| compound | space group | system | functional | remark | result | expt. |
|---|---|---|---|---|---|---|
| IrSi2 | Fm-3m | +2.4% uniaxial strain along [001] | PET-OMAD-S (machine-learned potential) | - | cell volume per atom 15.3 Å3/atom | - |
| LaPb3 | Pm-3m | - | DFT-PBEsol | - | cell volume per atom 29.1 Å3/atom | volume 29.52 Å³/atom (diffraction) |
| KLaBi | #139 | - | DFT-PBE | - | unit cell dimension a 5.175 Å; unit cell dimension c 18.83 Å; crystal density 5.097 g/cc; mean nearest-neighbor separation 3.514 Å; min. Bi–1NN distance 3.404 Å; first-shell Bi bond distance (max.) 3.869 Å | - |
| GaF3 | R-3c | on the lattice of AlF3 | DFT-PBE | - | low-frequency dielectric constant 6.7 | - |
| MnAg2Sn | #225 | - | DFT-PBEsol | - | computed electronic band gap 0.00 eV | - |
| CdCO | #24 | - | DFT-PBEsol | doubtful | b 6.433 Å | - |
| Cu2Al2HfSnO8 | #44 | - | DFT-r2SCAN | - | electronic density of states near the Fermi level (within about 0.4 eV) 0.237 states/eV per atom; spin polarization near EF -60.98 %; maximum local spin moment 0.199 Bohr magnetons | - |
| Y2MnIrPb2 | #115 | - | DFT-PBE | - | magnetization M 0.65 Bohr magnetons per atom | - |
| MnNbGa2 | Pmn21 | - | PET-OMat-S (machine-learned potential) | not the ground state | bulk modulus B0 129 GPa | - |
| In2GaAlO6 | #8 | ε_[010] = -3%, uniaxial | DFT-PBEsol | - | electron effective mass m* 0.22 m_e | - |
| CdCrTe2 | #160 | - | DFT-PBEsol | - | electronic density of states near the Fermi level (within about 0.2 eV) 0.491 states/eV per atom; average vF 3.597 10⁵ m/s; spin polarization near EF 100 %; maximum local spin moment 3.385 Bohr magnetons | - |
| Pd2SeTe | #187 | +2% (0001) biaxial strain | DFT-PBE | - | lattice strain perpendicular to the (0001) planes -1.934 % | - |
| W2TiVO8 | #47 | +1.5% (001) biaxial strain | SCAN | doubtful | electronic density of states near the Fermi level (within about 0.4 eV) 0.622 states/eV per atom | - |
| HfZr2Ti2N5 | #166 | -1.6% (0001) biaxial strain | SevenNet-l3i5 (machine-learned potential) | - | energy difference ΔE with respect to the unstrained lattice 7.076 meV atom⁻¹; mean in-plane stress (negative in compression) -6.423 GPa | - |
| TiWC | #156 | -2% (10-10) biaxial strain | DFT-r2SCAN | - | electronic density of states near the Fermi level (within about 0.2 eV) 0.261 states/eV per atom; average vF 2.436 10⁵ m/s; energy difference ΔE with respect to the unstrained lattice 16.34 meV atom⁻¹; mean in-plane stress (negative in compression) -10.51 GPa | - |
| Sr2HfTiO6 | #123 | ε_[100] = +1%, uniaxial | SevenNet-0 (machine-learned potential) | - | cell volume per atom 13.3 Å3/atom | - |